Simulation summary

zinc-blende MgSe [F-43m] by GGA-PBEsol -> shear modulus (Hill average) 14.72 GPa, Young's modulus (Hill average) 40.00 GPa, elastic constant C11 57.73 GPa, elastic constant C12 42.02 GPa, elastic constant C44 22.39 GPa
BiSbTe3 [Pnma] by r²SCAN+rVV10 -> mean electron effective mass 0.23 electron masses
cubic LaAlO3 [Pm-3m], uniaxial strain ∥ [110]: +2% by GGA-PBEsol -> volume 10.8 Å³ per atom [lab value: unstrained LaAlO3 (Pm-3m): volume 11.08 Å³/atom (diffraction)]
LuY3O6 [R3], +3.6% (0001) biaxial strain, out-of-plane dimension fixed by GGA-PBE -> hole mass (harmonic mean over directions) 1.334 m_e, mean in-plane stress, positive in tension 11.76 GPa